First-principles data

A sheet of HfSSe (+1.6% uniaxial strain along a shortest lattice vector) was studied in MACE-MPA-0 (machine-learned potential) (remark: without LO-TO splitting), where its highest zone-center phonon equals 287 cm⁻¹.
Within DFT-PBEsol, SrGeCO [P3m1, No. 156] (at the lattice parameters of SrSnCO) (remark: without LO-TO splitting) is found to have a highest zone-center phonon of 483 cm⁻¹.
Within SevenNet-0+D3(BJ) (machine-learned potential), CaSrZr₂O₆ [Amm2, No. 38] (remark: without LO-TO splitting) is found to have a highest zone-center phonon of 789 cm⁻¹.
Within DFT-PBEsol, ordered Sn₀.₂₅Si₀.₂₅Ge₀.₅ [I4̄2d, No. 122] ((001)-plane biaxial strain: -3%) (remark: without LO-TO splitting) is found to have a highest zone-center phonon of 411 cm⁻¹.
2H-copper(I) gallium oxide [P6₃/mmc, No. 194] was studied in DFT-PBE (remark: without LO-TO splitting), where its highest zone-center phonon equals 717 cm⁻¹. As measured, CuGaO2 (rhombohedral delafossite, R-3m) has a highest zone-centre phonon of 729 cm⁻¹ (Raman spectroscopy).
Within DFT-PBEsol, TiGeO₄ [P2₁/c, No. 14] (uniaxial [100] strain of -4.5%) (remark: without LO-TO splitting) is found to have a highest zone-center phonon of 808 cm⁻¹.
Ba3Ru2O7 [I4/mmm] was studied in MACE-MPA-0 (machine-learned potential) (remark: without LO-TO splitting), where its highest zone-center phonon equals 507 cm⁻¹.
W₂Mo [Fmmm, No. 69] was studied in EAM (force field) (remark: without LO-TO splitting), where its highest zone-center phonon equals 244 cm⁻¹.
Within MACE-MPA-0 (machine-learned potential), Na2Zn [I4/mcm] (remark: doubtful: it relaxed to a cell whose proportions differ from the given one's by over 8%; without LO-TO splitting) is found to have a highest zone-center phonon of 171 cm⁻¹.
Within PET-OMat-S+D3(BJ) (machine-learned potential), rocksalt silver monobromide [Fm3̄m, No. 225] (remark: without LO-TO splitting) is found to have a highest zone-center phonon of 89 cm⁻¹. Experimentally, AgBr (Fm-3m) has a highest zone-centre phonon of 79 cm⁻¹ (290 K, far-infrared reflection).
Ag₂CeAs₂ [P3̄m1, No. 164] ((101̄0)-plane biaxial strain: -1.5%) was studied in PET-OMat-S+D3(BJ) (machine-learned potential) (remark: without LO-TO splitting), where its highest zone-center phonon equals 196 cm⁻¹.
Within DFT-PBE, GaAlAsSb [Pmm2, No. 25] (remark: without LO-TO splitting) is found to have a highest zone-center phonon of 332 cm⁻¹.